According to DFT (PBEsol), the (11-20) surface of CrN (chromium nitride) (P63/mmc) (thickness t = 4.0 Å) has a calculated E_gap of 0.0 eV. At the HSE06 hybrid DFT level, an ordered Ba0.5Ca0.5As(11-20) slab (P-6m2) (thickness t = 14.2 Å) shows a calculated E_gap of 0.3 eV. At the r2SCAN+SOC level, HfPdZn4 (P4/mmm) shows a calculated E_gap of 0.0 eV. At the HSE06 hybrid DFT level, the (11-20) surface of SrHfP2 (R3m) (5.7 Å film) shows a calculated E_gap of 0.6 eV. At the DFT (PBEsol) level, CoAgAl2 (Cmme) shows a calculated E_gap of 0.0 eV. At the DFT (PBEsol) level, a (10-10) film of Ti6Bi2P (about 12 Å thick (on the ordered crystal's own axes)) shows a calculated E_gap of 0.0 eV. According to DFT (PBEsol), a MnAl5(10-10) slab (P-62m) (thickness t = 4.0 Å) has a calculated E_gap of 0.0 eV. At the DFT (PBEsol) level, a (100) slab of Co2Ge (dicobalt germanide) (film thickness ~7 Å) shows a calculated E_gap of 0.0 eV. According to HSE06+D3(BJ), ordered MoSe1.8Te0.2 (Cm) has a calculated E_gap of 1.3 eV. In experiments on MoSe1.8Te0.2 (alloy, P63/mmc), the optical gap is 1.49 eV (1 layer, photoluminescence peak). According to HSE06 hybrid DFT, Y3Ag2Al (C2/m) has a calculated E_gap of 0.0 eV. At the HSE06 hybrid DFT level, an In5Al(100) slab (Cmmm) (thickness t = 10.1 Å) shows a calculated E_gap of 0.0 eV. At the HISS level, Ba2Sr7 (P-3m1) shows a calculated E_gap of 0.0 eV. At the HSE06 hybrid DFT level, a Ti3Pt3Ge2Si(100) slab (Imm2) (thickness t = 6.2 Å) shows a calculated E_gap of 0.0 eV. At the sX-LDA level, ordered AlP0.5As0.5 (Pca21) shows a calculated E_gap of 1.0 eV. According to HSE06 hybrid DFT, a VCr8(100) slab (I4/mmm) (thickness t = 17.0 Å) has a calculated E_gap of 0.0 eV. According to HSE06 hybrid DFT, a CeY3S6(010) slab (P21/m) (thickness t = 5.9 Å) has a calculated E_gap of 2.3 eV.